Compound, Space group, Case, Method, Remark, Volume [Å³/atom], observed
FeKLaO6Ta, "P4mm, #99", -, DFT-PBEsol, not the ground state, 12.2, -
W2Mo2SSe7, Pm, +1.5% biaxial strain in the (001) plane, r2SCAN+D3(BJ), -, 20.7, -
MoN2Zr, "Pmm2, #25", -, DFT-PBEsol, -, 10.8, -
Bi4SSeTe4, C2/m, -, PBE+D3(BJ), -, 31.2, -
ordered Mg0.5Cd0.5Te, "R3m, #160", -, DFT-r2SCAN, -, 34.5, -
ordered AlP0.5Sb0.5, "R3m, #160", at a pressure of 4 GPa, SevenNet-l3i5+D3(BJ) (machine-learned potential), -, 23.0, -
AlAs2Cl2Nb, "P2/m, #10", at a pressure of 8 GPa, PBE+D3(BJ), -, 17.6, -
BiI3, P-31m, -, PET-OMAD-S+D3(BJ) (machine-learned potential), -, 37.8, BiI3 (R-3): volume = 42.23 Å³/atom (diffraction)
GeSiO4, C2, +1.5% uniaxial strain along [001], CHGNet 0.3.0 (machine-learned potential), -, 16.9, -
CsCl-type ruthenium monosilicide, "Pm-3m, #221", -, DFT-PBEsol, -, 12.4, -
RuPdNi2Si4, Pm, -, DFT (LDA), -, 12.6, -
wurtzite cadmium telluride, "P6_3mc, #186", -, CHGNet 0.3.0 (machine-learned potential), -, 36.6, CdTe (F-43m): volume = 34.01 Å³/atom (diffraction)
molybdenum, "Fm-3m, #225", -, MS2, -, 15.7, Mo (Im-3m): volume = 15.57 Å³/atom (diffraction)
ZrSSe, R3m, -, GFN1-xTB (tight binding), doubtful: it relaxed to a cell whose proportions differ from the given one's by over 8%, 22.3, -
lanthanum hexaboride, "Pm-3m, #221", -, r2SCAN+D3(BJ), -, 10.1, volume = 10.26 Å³/atom (diffraction)
Hg2STe2Zn, "Imm2, #44", -, Stillinger-Weber (force field), -, 28.6, -